Calculated properties

* rock-salt NaF [Fm-3m]: revPBE+D3 mean atomic volume 12.6 Å³ per atom [expt.: volume 12.44 Å³/atom (303 K, diffraction)]